First-principles data

* monoclinic ordered Ta0.25Nb0.75Bi (C2): PBE cell volume per atom 23 Å³/atom
* WP (P-6m2), (11-20) surface, 6.4 Å film: PBEsol γ_surf 2.6 J m-2
* BiSb3S3Te3 (Cm): HSE06@PBE calculated band gap 0.5 eV
* tetragonal NiPd2IrGe2 (P-4m2), (001) slab, 12.9 Å film: PBE density of states within about 0.2 eV of the Fermi energy 0.480 states/eV per atom
* GaAlPSb (R3m), Ge substituting for Sb, 14.3% Ge: PBEsol cell parameter a 4.052 Å, lattice constant c 20.28 Å, average of the 4 shortest interatomic distances from the doping site 2.420 Å, relative change in volume per atom -2.130 %
* Pb4S2SeTe (C2/m), (100) surface, 14.1 Å film: HSE06@PBE E_vac − E_CBM 4.0 eV
* orthorhombic SnTiO4 (Cmmm): LDA cell volume per atom 11 Å³/atom
* delta′-niobium nitride (P63/mmc), (10-10) slab, 10.3 Å film: PBE+D2 density of states within about 0.2 eV of the Fermi energy 0.482 states/eV per atom
* Co3NiSi8 (Fmmm), Ru substituting for Co (site 2 of 2), 1 in 6: PBE substitutional energy 0.8 eV
* ordered W0.5Mo0.5S2, two-dimensional (2D) nanosheet: LAK calculated band gap 1.9 eV
* gallium antimonide, (110) thin film, about 11 Å thick, with P for the outermost Sb: PBE E_vac − E_CBM 4.6 eV
* silicon, (111) slab, 12.5 Å film, hydrogen-capped: PBE0@PBE E_vac − E_CBM 3.2 eV
* rutile TiO2 (P42/mnm), neutral Li interstitial, 24-atom cell, O-rich: LAK (remark: doubtful: it includes the strain energy of another functional's geometry) formation energy E_f -0.8 eV
* trigonal ordered PbS0.5Se0.5 (P3m1), (11-20) slab, 7.6 Å film: HSE06@PBE calculated smallest direct gap 2.294 eV; vs measured: bulk PbS0.5Se0.5 (alloy, Fm-3m): band gap = 0.33 eV (300 K)
* trigonal HgCdSeTe (P3m1), neutral fluorine in an interstitial position, 36-atom cell: r2SCAN largest displacement magnitude among host-lattice atoms 0.397 Å
* cesium silver bismuth bromide double perovskite, cadmium-for-silver substitution, 1 in 4: PBEsol cell parameter a 11.23 Å, average of the 6 shortest interatomic distances from the doping site 2.766 Å, relative change in volume per atom 1.188 %
* TaMoS4, Fe substituting for Mo in a sheet, 16.7% Fe: PBEsol (remark: doubtful) workfunction 5.9 eV
* GeSi2N4 (Pm), In substituting for Si (site 4 of 4), 1 in 8: PBE cell parameter a 7.990 Å, b 3.034 Å, lattice constant c 7.879 Å, average of the 4 shortest interatomic distances from the doping site 2.051 Å, relative change in volume per atom 5.018 %
* SnGe9 (R3m), In substituting for Sn, 1 in 4: PBEsol density of states within about 0.4 eV of the Fermi energy 0.090 states/eV per atom
* rock-salt ScP (Fm-3m), (110) surface, 5.6 Å film: PBEsol workfunction 4.3 eV
* monoclinic Sn2GeSiO8 (C2/m): RPBE conduction-band effective mass 0.20 m_e
* Zr2NiP (P21/m), (010) surface, 5.5 Å film: PBE workfunction 3.5 eV
* orthorhombic NbTa2Ge6 (C222), (001) slab, 20.3 Å film: optB88-vdW workfunction 4.4 eV
* monoclinic GaIn3Se3S (Pm): r2SCAN+rVV10 cell volume per atom 27 Å³/atom
* monoclinic Te8Se (C2), (100) slab, 14.8 Å film: PBE (remark: doubtful: it includes the strain energy of another functional's geometry) γ_surf 0.1 J m-2
* NaCl-type hafnium carbide, (001) slab, 11.6 Å film: PBE density of states within about 0.2 eV of the Fermi energy 0.146 states/eV per atom
* ScTaMo4 (F-43m), Ti substituting for Ta, 1 in 4: PBE substitutional energy 0.2 eV
* orthorhombic ordered W0.5Mo0.5O3 (Amm2), two-dimensional (2D) nanosheet, 2 layers: PBE (remark: doubtful) workfunction 7.9 eV
* tetragonal AlCu2Ag2 (I4mm), (110) slab, 6.3 Å film: PBEsol γ_surf 1.3 J m-2
* orthorhombic niobium oxide arsenate (Pnma): SevenNet-0+D3(BJ) (machine-learned potential) enthalpy of formation -1.9 eV per atom
* Li2SnN2 (P-3m1), (11-20) surface, 8.1 Å film: PBE+D3(BJ) E_vac − E_CBM 3.6 eV
* YAlO3 (R-3c), (11-20) surface, 5.3 Å film: RPBE calculated smallest direct gap 4.133 eV